Computed values

At the rev-vdW-DF2 level, the neutral Te_i defect in TaWTe4 [P-6m2] (pure-element reservoirs, 24-atom supercell) shows an energy of formation of 2.6 eV.
According to DFT-LDA, AlBAs2 (11-20) [R3m] (film thickness 9.1 Å) has an electron affinity (EA) of 4.7 eV.
At the MACE-MPA-0 (machine-learned potential) level, GaAlNP (11-20) [P3m1] (film thickness 5.3 Å) shows a surface energy σ of 0.7 J m⁻².
At the r2SCAN meta-GGA level, Ba2SrHf2TiO9 [Cmmm] shows a formation energy of -3.6 eV atom⁻¹.
At the r2SCAN+D3(BJ) level, the neutral Ge_Cu defect in tetragonal Cu2CdGeSe4 (pure-element reservoirs, 32-atom supercell) (remark: doubtful: it includes the strain energy of another functional's geometry) shows an energy of formation of 2.2 eV.
According to PBE+D3(BJ), a 2D form of SiP2 [Pbam] (number of layers: 2) has an energy of cleavage of 0.5 J m⁻².
According to PBE+D3, the Te_I defect in Sr2H3I [P-3m1] (1/4 substitution) (remark: doubtful) has a M_tot per cell of 0.331 μB and a largest atomic spin magnetic moment of 0.054 μB.
According to DFT (PBEsol), RuNiAl2 (110) [P4/mmm] (film thickness 10.5 Å) has a work function φ of 4.9 eV.
At the vdW-DF2 level, the (110) surface of V2N [I41/amd] (7.0 Å film) shows a work function φ of 3.4 eV.
According to optB88-vdW, a 2D form of BiInSe2Te [R3m] (1-layer) (remark: doubtful) has an electron affinity (EA) of 5.1 eV.
According to DFT (PBE), zinc-blende ZnSe has a volume per atom of 23 Å3/atom. When it is measured, the volume is 22.55 Å³/atom (diffraction).
According to HSE06@PBE, ilmenite-type LiNbO3 (10-11) (film thickness 13.0 Å) has a computed minimum vertical band gap of 5.582 eV. When bulk LiNbO3 (R3c) is measured, the smallest direct gap is 4.3 eV (single crystal, 298 K, direct transition).